Calculated properties

| formula | symmetry | case | theory | remark | result | experiment |
|---|---|---|---|---|---|---|
| SrCuScSe2S | Cmcm | - | DFT (r2SCAN) | without LO-TO splitting | highest phonon wavenumber at q = 0 (without LO–TO splitting) 272 cm-1 | - |
| AlCr2VO6 | R3 | at 300 K | r²SCAN+U | - | frequency at 50% cumulative lattice thermal conductivity 110 cm-1; frequency at 90% cumulative lattice thermal conductivity 241 cm-1 | - |
| NaNbSe₂ | P6₃/mmc | T = 600 K | DFT (r2SCAN) | - | cubic-to-harmonic force ratio in percent at classical thermal displacements 22; four-phonon share of heat-carrying phonon scattering in per cent 13; tunnelling contribution as a percentage of thermal conductivity 4 | - |
| NiTiTaO₆ | P4₂nm | - | r²SCAN+U and HSE06 | signs depend on the cell's orientation | d15 1.4 pC/N; d31 -0.3 pC/N; d33 0.5 pC/N | - |
| Zn₃CoAl₈O₁₆ | P-4m2 | T = 300 K | r²SCAN+U | - | phonon thermal conductivity (κph) 28 W/mK; monoisotopic lattice thermal conductivity 28 W/mK; lattice thermal conductivity at a grain size of 100 nm 14 W/mK; thermal diffusivity α (lattice only) 9.3 mm²/s; volumetric heat capacity at constant volume 2.97 MJ/(m³ K); heat-capacity-weighted anharmonic linewidth-to-frequency ratio in percent 0.79 | - |
| Y₂AgZnAs₂O₂ | P-4m2 | - | DFT (r2SCAN) | - | yttrium phonon band centre 165 cm-1; silver phonon band centre 97 cm-1; zinc phonon band centre 124 cm-1; arsenic phonon band centre 139 cm-1; oxygen phonon band centre 420 cm-1 | - |
| Bi₂W₂O₉ | Pbcn | - | hybrid DFT (HSE06) | - | electronic part of the relative permittivity (εel) 5.24; RI 2.29; birefringence magnitude 0.102; optical reflectivity at photon energies below Eg 0.153; electronic polarizability αe 24.7 Å³ per formula unit | - |
| Ba₃ZnNb₂O₉ (barium zinc niobate) | P-3m1 | - | DFT (r2SCAN) | without LO-TO splitting | highest phonon wavenumber at q = 0 (without LO–TO splitting) 785 cm-1 | highest zone-centre phonon = 783.7 cm⁻¹ (powder, 295 K, Raman) |
| CrPSe₃S | C2/m | T = 600 K | r²SCAN+rVV10 | - | frequency at 50% cumulative lattice thermal conductivity 38 cm-1; frequency at 90% cumulative lattice thermal conductivity 89 cm-1 | - |
| YCrSeO6 | P-31c | at 600 K | r²SCAN+U | - | κL along a 6.7 W/mK; phonon thermal conductivity along b 6.7 W/mK; κ_lat (c axis) 5.0 W/mK | - |
| Sr₂TaN₃ | C2/c | - | DFT (r2SCAN) | - | average longitudinal optical (LO) phonon energy 47 meV | - |
| GaAlO2 | R-3m | electrons | HSE06+SOC | - | thermoelectric power at 600 K and a carrier density of 1e+18 cm⁻³ 94 μV/K; thermoelectric power at 600 K and a carrier density of 1e+19 cm⁻³ 49 μV/K; thermoelectric power at 600 K and a carrier density of 1e+20 cm⁻³ -188 μV/K; thermoelectric power at 600 K and a carrier density of 1e+21 cm⁻³ -76 μV/K | - |
| Na₂Mg₂RuH₈ | Pbam | p-type transport | r²SCAN+SOC | The holes are so heavy that they may hop rather than move in bands, which the calculation assumes | thermoelectric power at 900 K and a carrier density of 1e+18 cm⁻³ 801 μV/K; thermoelectric power at 900 K and a carrier density of 1e+19 cm⁻³ 603 μV/K; thermoelectric power at 900 K and a carrier density of 1e+20 cm⁻³ 405 μV/K; thermoelectric power at 900 K and a carrier density of 1e+21 cm⁻³ 208 μV/K | - |
| Co2FeSi | Fm-3m | - | DFT (r2SCAN) | - | cobalt phonon band centre 233 cm-1; iron phonon band centre 243 cm-1; silicon phonon band centre 315 cm-1 | - |
| Gd3ScO6 | Cmc21 | - | DFT (r2SCAN) | - | vibrational Helmholtz energy A_vib at 50 K 57 meV/atom; vibrational Helmholtz energy A_vib at 100 K 55 meV/atom; vibrational Helmholtz energy A_vib at 200 K 44 meV/atom; vibrational Helmholtz energy A_vib at 298 K 25 meV/atom; vibrational Helmholtz energy A_vib at 600 K -72 meV/atom; vibrational Helmholtz energy A_vib at 1000 K -256 meV/atom | - |
| Gd₂GeB₂O₈ | Pbcn | T = 300 K | DFT (r2SCAN) | - | lattice thermal conductivity κL of an individual 100 nm crystallite along the a axis 3.8 W/mK; b-axis lattice thermal conductivity of a single 100 nm grain 4.6 W/mK; κL ∥ c (within one 100 nm grain) 2.7 W/mK | - |